PbZrSrBaO6 in F-43m, cubic by PBEsol -> energy of formation -2.56 eV/atom
diopside (MgCaSi2O6), biaxial ε∥ = -2%, (001) plane by PBEsol -> volume 10.7 Å³/atom; vs experimental value: unstrained MgCaSi2O6 (C2/c): volume 10.96 Å³/atom (297 K, diffraction)
AlPtRhFe in Pmmm, orthorhombic, under an applied pressure of 4.5 GPa by r2SCAN+rVV10 -> density of states within about 0.2 eV of the Fermi level 0.593 states/eV per atom, mean Fermi velocity 3.399 10⁵ m/s, spin polarisation near the Fermi level -72.51 %, largest spin moment on one atom 3.232 μB
GaAgPtSc in F-43m, cubic by MACE-MPA-0 (machine-learned potential) (remark: without LO-TO splitting) -> top optical phonon 211 cm-1
Sn3HfO8 in C2/m, monoclinic, biaxial ε∥ = +0.8%, (001) plane by PBEsol -> mean electron mass 0.27 m_e
SnZnPAs in I212121, orthorhombic, biaxial ε∥ = -3%, (001) plane by HSE06@PBE -> computed band gap 0.84 eV
ZnSeCl in P21/m, monoclinic by r2SCAN+D3(BJ) -> density 4.611 g/cm³, mean distance to the nearest neighbour 2.365 Å, lattice constant a 3.899 Å, lattice constant b 5.085 Å, lattice constant c 6.554 Å, β of the conventional cell 94.71 °
Cr2WTiC2 in P4mm, tetragonal, under uniaxial strain of +1.5% in the [110] direction by PBEsol -> volume 10.8 Å³/atom
SbTaCl8 in P2 by LDA -> volume 26.0 Å³/atom
MnCrTe2 in R3m, rhombohedral by SCAN (remark: doubtful: it includes the strain energy of another functional's geometry) -> energy of formation -0.25 eV/atom
calcite-type ZnCO3 by PBEsol -> lattice constant a 4.656 Å, lattice constant c 14.87 Å, density 4.473 g/cm³, mean distance to the nearest neighbour 1.453 Å, shortest distance from Zn to its first shell of neighbours 2.102 Å, longest distance from Zn to its first shell of neighbours 2.102 Å; vs experimental value: a = 4.653 Å (smithsonite), density 4.3 g/cm³ (smithsonite)
Fe2IrNi2 in R-3m by MACE-MPA-0 (machine-learned potential) (remark: not the ground state; without LO-TO splitting) -> top optical phonon 253 cm-1
NbRuBa2O6 in P4/mmm, tetragonal by PW91 (remark: doubtful) -> spin polarisation near the Fermi level -42.24 %
Heusler InAu2Y in Fm-3m, cubic by PW91 -> density of states within about 0.2 eV of the Fermi level 0.426 states/eV per atom, mean Fermi velocity 8.321 10⁵ m/s
BiTl2Rb in Fm-3m, cubic by LAK -> volume 38.5 Å³/atom
Ag in Fm-3m, at 5 GPa by r2SCAN -> volume 16.6 Å³/atom; vs experimental value: Ag (Fm-3m) at ambient pressure: volume 17.05 Å³/atom (293 K, diffraction)